Simulation summary

According to DFT-r2SCAN, tetragonal RbFe2N2 (I4/mmm) has a largest atom-resolved magnetic moment of 2.44 μ_B, a magnetization of 0.00 T, an absolute DOS spin polarization at EF of 0.0 % and a FM stabilisation energy against the most favourable competing order of -291.8 meV per magnetic atom. According to r2SCAN+U+rVV10, rhombohedral Ca4VO5 (R-3m) has a largest atom-resolved magnetic moment of 2.22 μ_B, a magnetization of 0.00 T and a FM stabilisation energy against the most favourable competing order of -188 meV per magnetic atom. According to DFT-r2SCAN, orthorhombic EuYAl2O6 (Pmn21) has a largest atom-resolved magnetic moment of 5.97 μ_B, a magnetization of 0.68 T and a FM stabilisation energy against the most favourable competing order of 4 meV per magnetic atom. At the DFT-PBE level, triclinic NiMn2Cl6 (P-1) shows a largest atom-resolved magnetic moment of 4.26 μ_B, a magnetization of 0.49 T and a FM stabilisation energy against the most favourable competing order of -118 meV per magnetic atom. At the r2SCAN+rVV10 level, orthorhombic EuB2O3F2 (Pnc2) (remark: the magnetic order is undecided) shows a largest atom-resolved magnetic moment of 6.82 μ_B, a magnetization of 1.07 T and a FM stabilisation energy against the most favourable competing order of 0.0 meV per magnetic atom. According to r2SCAN+rVV10, orthorhombic VOF (Pna21) has a largest atom-resolved magnetic moment of 1.52 μ_B, a magnetization of 0.73 T and a FM stabilisation energy against the most favourable competing order of 29 meV per magnetic atom. According to r2SCAN+U, rhombohedral Ca3ZnMnO6 (R-3c) has a largest atom-resolved magnetic moment of 2.58 μ_B, a magnetization of 0.00 T and a FM stabilisation energy against the most favourable competing order of -6 meV per magnetic atom. Experimentally, Ca3ZnMnO6 (R-3c) has an ordered moment of 2.36 μB (for Mn, at 5 K, by neutron diffraction, on a powder). According to r2SCAN+U, triclinic Na3Mn2O5 (P-1) (remark: the magnetic order is undecided) has a largest atom-resolved magnetic moment of 3.41 μ_B, a magnetization of 0.79 T and a FM stabilisation energy against the most favourable competing order of 0.0 meV per magnetic atom.